Computed values

Co2O3 (R-3c)
functional: r²SCAN+U
hole effective mass mh* in the (001) plane: 5.5 m₀
mh* (∥ c): 2.6 m₀

C28H26N4S4 (P-1)
functional: r²SCAN+rVV10
mean atomic volume: 10.0 Å³ per atom
measured: volume 10.55 Å³/atom (133 K, diffraction)

Y3MgN (Cmmm)
functional: r²SCAN
single-crystal elastic constant C44: 60.1 GPa
single-crystal elastic constant C55: 59.7 GPa
single-crystal elastic constant C66: 28.2 GPa

BaGa2Sn4 (Cmmm)
functional: r²SCAN
ε″ (interband, 0.5 eV): 104
ε″ (interband, 0.75 eV): 73
ε″ (interband, 1 eV): 49
ε″ (interband, 1.25 eV): 36
ε″ (interband, 1.5 eV): 25
ε″ (interband, 2 eV): 18

GdPoI (Pmmn)
functional: r²SCAN+rVV10
Gd-site μ_spin magnitude (incl. SOC): 7.00 μ_B

Zr2Te3 (P21/m)
functional: r²SCAN+rVV10
bulk modulus: 48 GPa

MgMoSn4 (I4/mcm)
functional: r²SCAN
mean atomic volume: 22.9 Å³ per atom

MgAg6In (Amm2)
functional: r²SCAN
width of the hyperbolic region: 0.00 eV
average imaginary part of the interband relative permittivity (800–2500 nm): 36

double perovskite Ca2GaNbO6
functional: r²SCAN
mean atoms-in-molecules (AIM) basin volume for Ca: 11.4 Å^3
mean atoms-in-molecules (AIM) basin volume for Ga: 6.8 Å^3
mean atoms-in-molecules (AIM) basin volume for Nb: 8.7 Å^3
mean atoms-in-molecules (AIM) basin volume for O: 12.7 Å^3

ordered TiI1.5Br1.5 (P-62m)
functional: r²SCAN+U+rVV10
mean atomic volume: 33.8 Å³ per atom

Cs4PbU3O12 (Im-3m)
functional: r²SCAN
asymmetry parameter η of the U EFG tensor: 0.00

CuFeAsO6 (C2/c)
functional: HSE06
calculated band-gap energy: 2.16 eV

Ag4AuZn5 (P4/mmm)
functional: r²SCAN
bulk modulus: 113 GPa

SrBiFeO4 (P21/m)
functional: r²SCAN+U
n-type DOS effective mass: 3.8 m₀
NC (300 K): 1.9e+20 per cm³
separation between the lowest conduction band and the next one of the same spin: 0.17 eV
effective mass of a hole (m*h): 11 m₀
density-of-states mass md* for holes: 12 m₀
effective DOS Nv (T = 300 K): 9.9e+20 per cm³

Sr2LaSbO6 (Fm-3m)
functional: r²SCAN
5d orbital population per La atom (occupied states): 1.4
centroid of the occupied La 5d PDOS (E_VBM = 0): -2.37 eV
4f orbital population per La atom (occupied states): 0.3
centroid of the occupied La 4f PDOS (E_VBM = 0): -1.33 eV
5s orbital population per Sb atom (occupied states): 0.7
centroid of the occupied Sb 5s PDOS (E_VBM = 0): -6.82 eV

Hf2Ti3Bi2 (C2/m)
functional: r²SCAN
size of the Bi NMR quadrupolar coupling CQ: 239 MHz
highest nuclear quadrupole resonance frequency of bismuth: 39.2 MHz

MgMnSnO4 (Imma)
functional: r²SCAN+U
G: 60.9 GPa
elastic modulus: 160 GPa
Poisson's ratio ν: 0.32
D_calc: 5.17 g/cc
bulk modulus (K): 144 GPa
universal anisotropy index (5G_V/GR + KV/KR − 6): 0.59

Zr (P63/mmc)
functional: r²SCAN
Zr 4d projected DOS at the Fermi level (states/eV per Zr atom): 1.27

Ti5Ga2Sb (I4/mcm)
functional: r²SCAN
density of states at the Fermi level: 0.78 per eV per atom

PaHSeCl (R3m)
functional: r²SCAN+rVV10
bare Drude plasma energy: 0.67 eV
minimum unscreened ħω_p over polarizations: 0.36 eV
lowest plasmon frequency: 12.14 eV
solar absorptance of an opaque sample: 79 %
T_vis of a 10 nm film: 84 %
width of the hyperbolic region: 0.00 eV

NbWB2 (Pmc21)
functional: r²SCAN
plasma frequency: 5.68 eV
RMS Fermi velocity: 5.85 ×10⁵ m/s
ρ·λ: 10.2 ×10⁻¹⁶ Ω m²
minimum plasma energy ħω_p: 5.25 eV
largest principal plasma frequency: 6.24 eV
product of resistivity and electron mean free path along the most favourable axis: 9.04 ×10⁻¹⁶ Ω m²

ZnMoN2 (P63/mmc)
functional: r²SCAN+SOC
valence-band spin splitting: 0.00 meV
valence-band spin-splitting coefficient α: 0.00 eV Å
spin splitting ΔCB: 0.00 meV
conduction-band spin-splitting coefficient α: 0.00 eV Å

Ag5Zn7 (C2/m)
functional: r²SCAN
density of states at the Fermi level: 0.27 per eV per atom

BaC4O4 (I4/mcm)
functional: r²SCAN
bandgap pressure coefficient αP: 1.2 meV/GPa
calculated band gap volume deformation potential: -0.06 eV
calculated direct-gap volume deformation potential aV: -0.35 eV
bulk modulus (K): 51.2 GPa

NiRhP (P-62m)
functional: r²SCAN
ε″ (interband, 3 eV): 16
ε″ (interband, 5 eV): 8.9

bcc V
functional: r²SCAN
plasma frequency: 8.26 eV
RMS Fermi velocity: 4.57 ×10⁵ m/s
ρ·λ: 3.52 ×10⁻¹⁶ Ω m²
measured: plasma energy 5.29 eV (from infrared Drude fit, optical)

AgInHfS4 (Imma)
functional: r²SCAN
single-crystal elastic constant C11: 125 GPa
single-crystal elastic constant C12: 42.2 GPa
single-crystal elastic constant C13: 57.6 GPa
single-crystal elastic constant C22: 111 GPa
single-crystal elastic constant C23: 66.5 GPa
single-crystal elastic constant C33: 91.6 GPa

CsC4O2N2H3S (C2/m)
functional: r²SCAN
bulk modulus: 15 GPa

ordered Sn0.5Ge0.5I2 (P2/m)
functional: r²SCAN+rVV10
me*: 0.36 m₀

cubic Cs2AgFeCl6
functional: r²SCAN+U+rVV10
MFA critical temperature Tc: 90 K
asymptotic Curie temperature: -271 K
spin wave (SW) bandwidth WSW: 19 meV
largest spin-wave velocity: 14 km s⁻¹

Ti5Co6Al (Immm)
functional: r²SCAN
μ_0M_s: 0.36 T
spin polarization at the Fermi level: 80 %

CdZnMnTe3 (Imm2)
functional: r²SCAN+SOC
magnetic anisotropy energy density: 0.014 MJ/m³
E_MCA: 0.016 meV per magnetic atom